Computed values

With PBE, we obtain for Fe3Au3O8 [R32] a net magnetic moment μ of 0.57 μB/atom.

In experiments on MnCoP (Pnma), the net moment is 1.01 μB/atom (from the magnetisation). Calculations on MnCoP [Pnma] with LDA (VWN) yield a net magnetic moment μ of 0.93 μB/atom.